otavite (cadmium carbonate); PBE+U; calculated smallest valence-to-conduction band gap at the same k-point 3.889 eV
VAsO5 (Pmn21), -0.75% biaxial strain in the (001) plane; PBE+D3(BJ); mean atomic volume 13 A^3/atom; vs lab value: unstrained VAsO5 (P21/c): volume = 11.92 Å³/atom (298 K, diffraction)
cubic ZnHfF6 (Fm-3m, #225); HSE06; calculated smallest valence-to-conduction band gap at the same k-point 8.929 eV
orthorhombic SrCa2CrBi3 (Cmce, #64); PBE; magnetization M 0.4 Bohr magnetons per atom
tetragonal ZnSnO2 (P4mm, #99); PBE+D3(BJ) (remark: doubtful); effective mass of electrons 0.32 m0
cubic Sr2HfZrO6 (Fm-3m, #225), at 5 GPa; LDA; bulk elastic modulus 204 GPa
Na2H3CO4F (P21/m), +1% biaxial strain in the (010) plane; PBE+D3(BJ); calculated smallest valence-to-conduction band gap at the same k-point 5.278 eV
tetragonal La2Co2O3Se2 (I4/mmm, #139), spins alternating (101) planes; PBEsol (remark: doubtful); DOS within ~0.2 eV of E_F 0.607 states/eV per atom; relative energy (reference: run with ferromagnetic initial moments) -80.43 meV per Co atom
trigonal Li2CrO2 (P-3m1, #164); PBEsol; mean atomic volume 9 A^3/atom
Cd3Se2Te (P3m1), +2% biaxial strain in the (0001) plane; r2SCAN; lowest optical phonon frequency at Γ (imaginary shown as negative) 28.60 1/cm
tetragonal Sn2GeC (P-4m2, #115); PBE; DOS within ~0.2 eV of E_F 0.195 states/eV per atom; mean magnitude of the group velocity on the Fermi surface 3.637 10⁵ m/s
Ag3AuCu2Sn2 (Amm2), -1.5% biaxial strain in the (001) plane; PET-OMat-S (machine-learned potential); mean atomic volume 18 A^3/atom